FePtNi2 in Pmm2 (+0.75% uniaxial strain along [100]) was studied in SevenNet-l3i5 (machine-learned potential), where its energy relative to the unstrained cell equals 0.347 meV/atom and its uniaxial stress, positive in tension equals 1.204 GPa. Within PBEsol, α-cristobalite silicon dioxide in P41212, No. 92 (ε_biax = +1.5% in the (001) plane, all other strains zero) is found to have a computed smallest direct gap of 5.496 eV. As measured, unstrained SiO2 (P42/mnm) has an optical gap of 8.75 eV (single crystal, 290 K, optical absorption threshold). Within PBE+D3(BJ), monoclinic W3MoS6Te2 in Pm, No. 6 is found to have a volume of 19 Å³ per atom. tetragonal In3PSb2 in I4/mmm, No. 139 (uniaxially strained by +1.6% along [100]) was studied in r2SCAN, where its lattice constant c equals 17.71 Å, its density equals 6.578 g/cm³, its mean distance to the nearest neighbour equals 2.831 Å, its shortest distance from Sb to its first shell of neighbours equals 2.975 Å, its longest distance from Sb to its first shell of neighbours equals 3.190 Å and its mean transverse strain equals -0.542 %. monoclinic Pd2Ni6Ge7Si in Pm, No. 6 was studied in r2SCAN, where its density of states within about 0.4 eV of the Fermi level equals 0.294 states/eV per atom. Within PBE, hexagonal TaNbC2 in P-6m2, No. 187 is found to have a lattice constant a of 3.055 Å, a lattice constant c of 11.51 Å, a density of 10.63 g/cm³, a mean distance to the nearest neighbour of 2.273 Å, a shortest distance from Ta to its first shell of neighbours of 2.271 Å and a longest distance from Ta to its first shell of neighbours of 2.279 Å. monoclinic CrMoN2 in Cm, No. 8 was studied in PBEsol, where its lattice constant a equals 9.603 Å, its lattice constant b equals 5.530 Å, its lattice constant c equals 5.372 Å, its density equals 8.193 g/cm³ and its β of the conventional cell equals 90.16 °. cubic carbon (C) in Fd-3m, No. 227 was studied in PET-OMat-S (machine-learned potential) (remark: doubtful: it includes the strain energy of another functional's geometry), where its energy relative to the P63/mmc structure equals 94.76 meV/atom.